Task: estimate the r²SCAN result for the (331) surface plane of Ge2O7Sm2 [Fd-3m, No. 227] (remark: may be polar).
Answer: surface energy 1.38 J/m2

Task: estimate the r²SCAN result for double perovskite O6Sr2UZn.
Answer: net magnetic moment 0.00 μB/atom

Task: estimate the r²SCAN result for the (221) surface plane of Li-Ta-Ir compound LiTaIr2 [Fm-3m, No. 225].
Answer: work function 4.23 eV

Task: estimate the r²SCAN result for CrO5P [P4/n, No. 85] (remark: the magnetic order is undecided).
Answer: largest atomic moment 0.79 μB, magnetisation 0.14 T and lead of parallel spins over the best other order 0.0 meV per magnetic atom

Q: What does r²SCAN give for the Y-Pd compound Y3Pd2 [P4/mbm, No. 127]?
A: The net magnetic moment is 0.00 μB/atom.

Task: estimate the r²SCAN result for skutterudite As12Fe4Pr.
Answer: bulk modulus 122 GPa

Task: estimate the r²SCAN result for the (111) surface plane of Ra2InPaO6 (radium indium protactinium oxide) [Fm-3m, No. 225].
Answer: surface energy 1.34 J/m2

Task: estimate the r2SCAN+rVV10 result for K4MgTe3 (potassium magnesium telluride) [P21, No. 4].
Answer: volume 38.9 Å³/atom

Task: estimate the r2SCAN+rVV10 result for Al2MgP4Si [Pmn21, No. 31].
Answer: formation energy -0.61 eV/atom

Q: What does r2SCANh give for As2O7W [C2, No. 5]?
A: The theoretical least direct gap is 3.43 eV, the density is 5.07 g/cm³ and the energy above competing phases is 88 meV/atom.

Q: What does r²SCAN give for rutile FeO2?
A: The shear modulus is 71 GPa and the Young's modulus is 181 GPa.

Q: What does r2SCAN+rVV10 give for Na3SeS2 [P321]?
A: The volume is 22.9 Å³/atom.

Task: estimate the r²SCAN result for the (010) surface of Dy5AsS5 [C2/m].
Answer: surface energy 0.62 J/m2

Q: What does r²SCAN give for AsF6Tl [R-3, No. 148]?
A: The formation energy is -2.31 eV/atom.

Task: estimate the r²SCAN result for the (01-18) surface of Sr3(AsO4)2 [R-3m].
Answer: surface energy 0.78 J/m2

Q: What does r²SCAN give for Li3NbO4 (lithium niobium oxide) [P2/c, No. 13]?
A: The volume is 9.3 Å³/atom.
When Li3NbO4 (C2/m) is measured, the volume is 9.39 Å³/atom (20 K, diffraction).

Task: estimate the r²SCAN result for NaYPd6B (sodium yttrium palladium boride) [F-43m, No. 216].
Answer: formation energy -0.61 eV/atom

Task: estimate the HSE06 result for Zn3MoN4 (zinc molybdenum nitride) [P63mc, No. 186].
Answer: theoretical least direct gap 3.71 eV, theoretical band gap with spin-orbit coupling 3.65 eV, density 5.93 g/cm³ and energy above competing phases -65 meV/atom

Task: estimate the HSE06 result for La2Zr2O7 (lanthanum zirconium oxide) [Fd-3m, No. 227].
Answer: theoretical least direct gap 5.60 eV

Q: What does r²SCAN give for the La-Sc-Ru-Sn compound La2Sc3RuSn2 [P4/mmm, No. 123] (remark: the magnetic order is undecided)?
A: The largest atomic moment is 0.24 μB, the magnetisation is 0.08 T, the size of the spin polarisation at Fermi level is 51 % and the lead of parallel spins over the best other order is 4 meV per magnetic atom.

Q: What does r²SCAN give for Ti3C2S2 [R-3m]?
A: The density is 4.02 g/cm³, the energy above competing phases is 178 meV/atom, the cohesive energy is 6.16 eV/atom and the states at Fermi level is 0.19 per eV per atom.

Task: estimate the r²SCAN result for the (100) surface plane of Lu-Y-Co-Al compound LuY4Co4Al3 [Pm, No. 6].
Answer: surface energy 1.41 J/m2

Q: What does r²SCAN give for the Ca-Y-Ni-Ga compound CaYNiGa3 [Pmmn, No. 59]?
A: The formation energy is -0.64 eV/atom.

Task: estimate the HSE06 result for H3LiO6Sn2 [Pnma, No. 62].
Answer: theoretical band gap 4.76 eV